Computed values

tetragonal CeRuPO(100) surface (P4/nmm, #129), 6.0-Å-thick slab
functional: DFT-PBEsol
magnetic moment per atom: 0.1 μB per atom

rhombohedral NaRuO2 (R-3m, #166)
functional: PW91
magnetic moment per atom: 0.2 μB per atom

CoPtNi, slab model of the (001) surface, film thickness ca. 13 Å, {0001} surface in the underlying hexagonal setting
functional: PW91
magnetic moment per atom: 1.0 μB per atom

MnNbSi2 (P21)
functional: DFT-r2SCAN
magnetic moment per atom: 0.5 μB per atom

orthorhombic NiFe(100) surface (Pmmn, #59), 7.5-Å-thick slab
functional: DFT-r2SCAN
magnetic moment per atom: 1.8 μB per atom

CoAl, (110) film, about 10 Å thick, with Pt for the outermost Al
functional: DFT-PBEsol
magnetic moment per atom: 0.5 μB per atom

Co (Cmcm)
functional: DFT-PBE
magnetic moment per atom: 1.6 μB per atom
lab value: Co (hcp, P63/mmc): saturation moment per atom = 1.7 μB

MnPSeS2, nanosheet
functional: DFT-PBE
remark: not the ground state
magnetic moment per atom: 0.9 μB per atom

B2 CoFe(110) surface, 11.9-Å-thick slab
functional: DFT-PBE
magnetic moment per atom: 2.2 μB per atom

Mn2AlB2 MAB phase (Cmmm), (100) surface, 8.7 Å film
functional: DFT-PBE
magnetic moment per atom: 0.6 μB per atom

fcc Ni
functional: DFT-PBE
magnetic moment per atom: 0.6 μB per atom
lab value: saturation moment per atom = 0.6 μB (bulk value)

tetragonal MnGaGe (P4/nmm, #129)
functional: DFT-PBE
magnetic moment per atom: 0.6 μB per atom
lab value: saturation moment per atom = 0.553 μB (Cu2Sb type)

FeMn (Pm-3m), (110) surface, 5.9 Å film
functional: DFT-PBEsol
magnetic moment per atom: 1.7 μB per atom

Au, slab model of the (111) surface, roughly 7 Å in thickness, outermost Au sites occupied by Fe
functional: revPBE
magnetic moment per atom: 2.1 μB per atom

tetragonal TiAu2(001) surface (I4/mmm, #139), 12.7-Å-thick slab
functional: DFT-PBEsol
magnetic moment per atom: 0.1 μB per atom

spinel MgFe2O4
functional: PBEsol+U
remark: not the ground state
magnetic moment per atom: 1.4 μB per atom
lab value: saturation moment per atom = 0.157 μB (spinel, extrapolated to 0 K)

FeB-type MnB(001) surface, 4.1-Å-thick slab
functional: DFT-r2SCAN
magnetic moment per atom: 1.5 μB per atom

cubic TiCo(110) surface (Pm-3m, #221), 10.4-Å-thick slab
functional: DFT (LDA)
remark: doubtful
magnetic moment per atom: 0.0 μB per atom

alpha-TiBr3, nanosheet, 1L
functional: PBE+D3(BJ)
magnetic moment per atom: 0.2 μB per atom

ferrite (Fe), (001) facet, 9.9-Å-thick slab
functional: DFT-PBE
magnetic moment per atom: 2.5 μB per atom

1T-CrTe2
functional: DFT-PBEsol
magnetic moment per atom: 0.8 μB per atom
lab value: saturation moment per atom = 0.7 μB (magnetisation)

Cu4SeSO10 (Cm)
functional: DFT (LDA)
magnetic moment per atom: 0.0 μB per atom

LaFe2P2, slab model of the (101) surface, thickness: approx. 7 Å, indexing: ordered cell, substitution: Bi for outermost P
functional: DFT-PBEsol
magnetic moment per atom: 0.7 μB per atom

AgCo3 (Pm-3m), (111) surface, 8.5 Å film
functional: DFT-PBE
magnetic moment per atom: 1.3 μB per atom

hexagonal CoCu(11-20) surface (P-6m2, #187), 6.2-Å-thick slab
functional: DFT-PBEsol
magnetic moment per atom: 0.9 μB per atom

trigonal CdMnTe2(11-20) surface (P3m1, #156), 4.5-Å-thick slab
functional: DFT-PBEsol
remark: not the ground state
magnetic moment per atom: 1.2 μB per atom

BaCuF4 (Cmc21)
functional: DFT-PBEsol
remark: doubtful
magnetic moment per atom: 0.2 μB per atom

orthorhombic ScVTe10 (Amm2, #38)
functional: DFT (LDA)
magnetic moment per atom: 0.1 μB per atom

Co3Cu2 (Immm), (001) surface, 12.1 Å film
functional: DFT (LDA)
magnetic moment per atom: 0.9 μB per atom

NaMnF4 (P21/c), (001) surface, 8.4 Å film
functional: DFT-PBE
magnetic moment per atom: 0.7 μB per atom

orthorhombic Mn2GaAl (Pmmm, #47)
functional: WC
magnetic moment per atom: 1.2 μB per atom

cubic MgMnRh4O8 (F-43m, #216)
functional: DFT-PBE
magnetic moment per atom: 0.4 μB per atom